r²SCAN predicts that LuRh2 Laves phase has a lattice constant a of 7.415 Å. Experiment gives it a = 7.416 Å (diffraction).

r²SCAN gives a Zn-on-Fe substitution in rhombohedral Al1 Fe1 Ir1 Mn1 (R3m) (1 out of 8) (remark: doubtful: it includes the strain energy of another functional's geometry) a substitution energy of -0.63 eV.

r2SCAN+rVV10 predicts that tetragonal Co3 Fe2 Mn4 Ni1 Pd2 (I4mm) (remark: doubtful: it includes the strain energy of another functional's geometry) has an energy of mixing from Mn2FePdNi2 and Mn2FePdCo2 in the P4mm structure of -23.93 meV/atom.

PBEsol+DMFT gives a Li-on-Ti substitution in B2 TiCo (1 out of 16) a largest lasting moment of a d shell in the paramagnet of 0.508 μB and a largest instantaneous moment of a d shell of 1.625 μB.

r2SCAN+rVV10 predicts that the (010) surface of Ge3O4 (Pbam) (16.7 Å film) has an ionization energy of 5.88 eV.

HSE03 gives trigonal Al1 B3 In2 P3 Sb3 (P31m) a volume of 20.9 Å³/atom.

PET-OMAD-S (machine-learned potential) gives a Se-on-S substitution in orthorhombic Mg1 S1 Te3 Zn3 (Amm2) (1 out of 4) a substitution energy of -0.03 eV.

PET-OMat-S (machine-learned potential) predicts that a neutral Ru vacancy in Y3Ru2Ni (P4/mmm) (24-atom cell, from the pure elements) has a defect formation energy of 0.42 eV.

SevenNet-l3i5 (machine-learned potential) gives orthorhombic Mo1 Nb1 Ta7 (Imm2) a transverse speed of sound in a polycrystal of 1.367 km/s and an elastic Debye temperature of 176.5 K.

PBEsol predicts that the (010) surface of K2CaSn2S4 (C2/m) (6.0 Å film) has a surface energy of 0.40 J/m2.

HSE06 gives Ti2SiO6 (Cc) a computed band gap of 5.39 eV.

r²SCAN predicts that a (001) thin film of Au1 Fe2 Pd8 (slab thickness of about 12 Å, indexed in the ordered cell, Pd atoms nearest the surface replaced with Ni) has a net moment of 0.92 μB/atom.

PBEsol predicts that rhombohedral Al2 As1 P1 (R-3m) has a density of states within about 0.2 eV of the Fermi level of 0.315 states/eV per atom.

LDA predicts that neutral interstitial Cu in trigonal F6 In1 Mo1 Zn1 (P312) (simulation box of 27 atoms) has a net spin moment of the cell of 8.064 μB and a largest spin moment on one atom of 2.456 μB.

B1WC gives triclinic As3 Sb1 Sn2 Zn2 (P1) a computed band gap of 0.51 eV.

HSE06 gives orthorhombic Cd1 Pb2 S1 Se2 (Imm2) a computed widest gap near the Fermi level of 0.902 eV and a computed gap between filled and empty levels of 0.902 eV.

HSE06 gives orthorhombic Ca2 Se4 Si1 (Cmmm) (remark: doubtful: it includes the strain energy of another functional's geometry) an energy of formation of -1.29 eV/atom.

MS0 gives SbVO4 (Cmc21) an energy of formation of -1.96 eV/atom.

LDA predicts that a cubic Ir3 Ru1(1 1 1) slab (Pm-3m) (thickness t = 6.6 Å) has a computed band gap of 0.00 eV.

LDA predicts that hexagonal Bi2 In6 Ni1 (P-62m) (remark: doubtful: it includes the strain energy of another functional's geometry) has an energy of formation of 0.02 eV/atom.

HISS gives an Au-on-Fe substitution in orthorhombic Fe1 Ni5 Pd2 (Pbam) (1 out of 4) a density of states within about 0.4 eV of the Fermi level of 0.208 states/eV per atom, a spin polarisation near the Fermi level of -16.41 %, a net spin moment of the cell of 31.03 μB and a largest spin moment on one atom of 3.515 μB.

r²SCAN gives a neutral Sn vacancy in RhSn4 (C2/m) (30-atom cell) a density of states within about 0.4 eV of the Fermi level of 0.434 states/eV per atom.

r²SCAN predicts that a hexagonal P1 Pd1 Sr1(11-20) slab (P63/mmc) (thickness t = 4.1 Å) has a mean distance to the nearest neighbour of 2.541 Å, a distance between the film's outermost nuclei of 2.139 Å and a shortest distance between two atoms of 2.240 Å.

r²SCAN predicts that tetragonal Cd1 Ge2 La8 Mg5 (I4/mmm) has an energy of formation of -0.35 eV/atom.